Computed values

At the r2SCAN+rVV10 level, InCd2AgS4 in #65 shows an energy of formation of -0.65 eV per atom.
At the DFT-HSE06 level, TiAgIO6 in #149 shows a computed band gap of 1.66 eV.
According to DFT-HSE06, NaLi2In3Rh4F24 in R-3 has a computed band gap of 3.54 eV.
At the DFT-HSE06 level, PdZnF6 in #148 shows a computed least direct gap of 3.92 eV and a computed band gap with spin-orbit coupling of 3.92 eV.
At the DFT-r2SCAN level, cubic Zn3N2 (111) shows a surface energy of 0.86 J/m².
According to DFT-r2SCAN, Pt8K2Rb in #194 has a net moment of 0.00 μB per atom.
According to DFT-r2SCAN, Cu_i in ordered In2Se2.5S0.5 in #44 (remark: may include the filling of a band) has a binding energy of one added Cu atom of 0.33 eV.
At the DFT-HSE06 level, BeBiB3O7 in #7 shows an energy of formation of -2.32 eV per atom.
According to RPBE, Sc6Rh8Hg3 in P4/mmm (compare: mixture) has a volume in RPBE of 18.19 Å³ per atom and a formation energy in RPBE of -0.650 eV per atom.
According to r2SCAN+U, VSc2O5 in #1 has a bulk modulus of 183 GPa.
At the DFT-PBEsol level, Pt12Th in #139 shows a shear modulus of 47 GPa and a Young's modulus of 132 GPa.
According to r2SCAN+U+rVV10, VTaO5 in #14 has an energy of formation of -2.73 eV per atom.
At the r2SCAN+rVV10 level, HfTa5O8(PO4)2(P2O7)F3 in P-1 shows an energy of formation of -2.96 eV per atom.
According to r2SCAN+U+rVV10, TlVO3 in P21/m has a volume of 15.7 Å³ per atom.
According to DFT-r2SCAN, Ru9Rh6PdAu8 in C2/m has a net moment of 0.00 μB per atom.
At the r2SCAN+rVV10 level, AuCs in #65 shows a volume of 36.2 Å³ per atom. Experiment gives AuCs (Pm-3m) a volume of 38.60 Å³/atom (293 K, diffraction).
According to DFT-HSE06, Co8AgLi7C32O32 in #160 has a computed band gap with spin-orbit coupling of 4.21 eV.
According to r2SCAN+U, PrBi8Fe7(BO3)16 in P1 (remark: 4f moments left out; the magnetic order is undecided) has a net moment of 0.06 μB per atom.
At the DFT-HSE06 level, Be3CdTe4 in #31 shows a computed least direct gap of 2.73 eV.
At the r2SCAN+rVV10 level, Sr3GeO5 in #160 shows a shear modulus of 39 GPa and a Young's modulus of 102 GPa.
At the RPBE level, TcTa2B2 (111) in #65 shows an adsorption energy of N by RPBE of -1.37 eV.
According to DFT-r2SCAN, Fe2CoSn in Cmcm has a volume of 14.1 Å³ per atom.
According to r2SCAN+D4, the (0001) surface of BN in P-62c has an ionization potential of 6.06 eV.
According to r2SCAN+U+rVV10, V2MgF12 in #148 has an energy of formation of -3.01 eV per atom.
At the DFT-PBEsol level, Na7O6P in #33 shows a shear modulus of 21 GPa and a Young's modulus of 56 GPa.
According to r2SCAN+rVV10, LiB6C in #38 has a volume of 7.6 Å³ per atom.
At the DFT-r2SCAN level, Zn7BeLi24P4 in #156 shows a net moment of 0.00 μB per atom.
According to DFT-r2SCAN, SiAsH (10-13) in #156 (remark: may be polar) has a surface energy of 0.53 J/m².
At the DFT-r2SCAN level, Al5Ag3S9 in #1 shows a computed least direct gap of 2.39 eV.
According to DD-r2SCANH with spin-orbit coupling, MgYLiBN3 in #156 has a computed band gap of 4.30 eV.
At the RPBE level, the (001) surface of Mg3Rh2Pd2Bi in P4/nmm shows an adsorption energy of H by RPBE of -0.44 eV.
According to r2SCAN+rVV10, CsK2In2AlSe6 in I4cm has an energy of formation of -1.17 eV per atom.